DFT results

Compound	Symmetry	Method	Result	expt.
Sn2Ti5	C2/m, monoclinic	r2SCAN	maximum ρλ over the transport axes 37.3 ×10⁻¹⁶ Ω m²	-
Mo2Hf	Fd-3m, cubic	r2SCAN	mean atomic volume 17.9 Å3/atom	volume 18.13 Å³/atom (diffraction)
Al9Fe2	P2_1/c, monoclinic	r2SCAN	Fe 3d partial density of states at the Fermi level per eV per Fe atom 0.66; Al 3p partial density of states at the Fermi level per eV per Al atom 0.17	-
Sn2InSe3	Immm, orthorhombic	r²SCAN+rVV10	shear modulus G 24.4 GPa; Young's modulus E 64.1 GPa; Poisson's ratio 0.31; density 6.23 g cm⁻³; modulus of hydrostatic compression 56.7 GPa; universal anisotropy factor AU 2.5	-
Na2AlCrO4	P2/m	r²SCAN+U	electric field gradient (EFG) Vzz at aluminum nuclei 0.79 ×10²¹ V/m²; electric field gradient asymmetry η at the aluminum nucleus 0.06; modulus of the aluminum nuclear quadrupole coupling e²Qq/h 2.79 MHz; highest NQR transition frequency for Al 0.837 MHz; electric field gradient (EFG) Vzz at chromium nuclei 1.14 ×10²¹ V/m²; electric field gradient asymmetry η at the chromium nucleus 0.82	-
GaMnCrV	F-43m, cubic	r2SCAN	Drude plasma frequency 1.42 eV; root-mean-square Fermi velocity 2.69 ×10⁵ m/s; resistivity–mean free path product (ρλ) 68.8 ×10⁻¹⁶ Ω m²; spin polarisation of the current -13 %	-
SnB12H12	C2/c, monoclinic	HSE06	theoretical direct gap Eg^dir 4.31 eV; theoretical electronic band gap Eg with SOC included 4.22 eV; theoretical minimum direct band gap with spin-orbit coupling 4.22 eV	-
Nb2WMo8	C2/m	r2SCAN	C11 455 GPa; C12 154 GPa; C13 162 GPa; C22 468 GPa; C23 153 GPa; C33 458 GPa	-